Simulation summary

According to DFT (PBEsol), Cd4HgS3Se2 [Imm2] has a calculated band gap of 0.39 eV.
At the HSE06 hybrid DFT level, KBC [P6_3/mmc] shows a calculated band gap of 1.11 eV.
According to r2SCAN meta-GGA, cobalt digermanide [Cmce] has a calculated band gap of 0.00 eV. In the lab, CoGe2 (phase not stated) shows a band gap of 0 eV (metallic, no gap).
At the HSE12+SOC level, Ti2S [P-3m1] shows a calculated band gap of 0.00 eV. When Ti2S (Pnnm) is measured, the band gap is 0 eV (metallic, no gap).
At the HSE06 hybrid DFT level, Zn2Si [Fm-3m] (-2% biaxial strain in the (001) plane) shows a calculated band gap of 0.00 eV.
According to r2SCAN+rVV10, Li2CdSnSe2Te2 [C2] has a calculated band gap of 1.41 eV.
According to DFT (PBEsol), Y2AsN [P4/mmm] has a calculated band gap of 0.00 eV.
At the r2SCAN-L level, SrPt4In [F-43m] shows a calculated band gap of 0.00 eV.
According to DD-r2SCANH, zinc-blende magnesium selenide has a calculated band gap of 4.47 eV. Experimentally, it has a band gap of 4.0 eV (zincblende).
According to HSE06 hybrid DFT, CuAl2Se3Br [Cm] has a calculated band gap of 2.44 eV.
According to LC-ωPBE, tetragonal strontium hafnate [I4/mcm] (-1.5% biaxial strain in the (110) plane) has a calculated band gap of 11.27 eV. In the lab, unstrained SrHfO3 (cubic perovskite, Pm-3m) shows a band gap of 6.1 eV.
According to PBE0, ScGaAl2N4 [Cmmm] (+2.4% uniaxial strain along [100]) has a calculated band gap of 4.07 eV.
At the HSE06 hybrid DFT level, InAl3N2P2 [P3m1] shows a calculated band gap of 0.00 eV.
At the HSE06+D3(BJ) level, Y4Ge2Br3Cl [Cm] shows a calculated band gap of 0.39 eV.
According to MS-B86bl, PdPtAgGa [I4/mmm] (+2% biaxial strain in the (001) plane) has a calculated band gap of 0.00 eV.
According to DD-RSH-CAM, Al3P2As [I-4m2] (+3% biaxial strain in the (001) plane, other dimensions held) has a calculated band gap of 2.20 eV.
According to HISS, TlHI2 [I4/mcm] has a calculated band gap of 2.79 eV.
At the HSE12+SOC level, Nb5Cr [Cmmm] shows a calculated band gap of 0.00 eV.
According to HSE06 hybrid DFT, HfTiNi2Si8 [P2/m] has a calculated band gap of 0.00 eV.
According to HSE06 hybrid DFT, Au2HPS4 [P1] has a calculated band gap of 3.08 eV.
According to DFT-LDA, PbZn3SSe3 [Pmm2] (on the lattice of PbCd3SSe3) has a calculated band gap of 0.56 eV.
According to r2SCAN+SOC, Cs2RbMg3H9 [R-3m] has a calculated band gap of 3.43 eV.
At the r2SCANh level, MgZnTe2 [Pmc21] (-1.2% biaxial strain in the (100) plane) shows a calculated band gap of 2.67 eV.
At the AM05 level, In2BP3 [I-4m2] (-2.4% biaxial strain in the (001) plane) shows a calculated band gap of 0.16 eV.
At the HSE06 hybrid DFT level, HgZn4S2Se3 [R3m] shows a calculated band gap of 1.80 eV.
According to HISS, tetragonal lead titanate (+2% biaxial strain in the (100) plane) has a calculated band gap of 3.71 eV.
According to SG4, orthorhombic SrCuO2 (+1.2% shear strain between [010] and [001]) has a calculated band gap of 0.00 eV. Experimentally, unstrained SrCuO2 (Cmcm) has a band gap of 1.42 eV (single crystal, 300 K, polarized absorption).
At the GW (G₀W₀@r2SCAN) level, B5P2AsBi2 [C2] (at 5 GPa) shows a calculated band gap of 1.48 eV.
At the HSE06 hybrid DFT level, ZrRuIr6 [P4/mmm] shows a calculated band gap of 0.00 eV.
According to DD-r2SCANH, Al5P4As [Imm2] (at 4 GPa) has a calculated band gap of 2.24 eV.
According to DFT (PBEsol), R-niobium pentoxide (-3% uniaxial strain along [001]) has a calculated band gap of 1.84 eV. As measured, Nb2O5 (phase not stated) has a band gap of 3.4 eV (n-type).
According to HSE06 hybrid DFT, CaScZn4 [Pmmm] (-2% biaxial strain in the (001) plane) has a calculated band gap of 0.00 eV.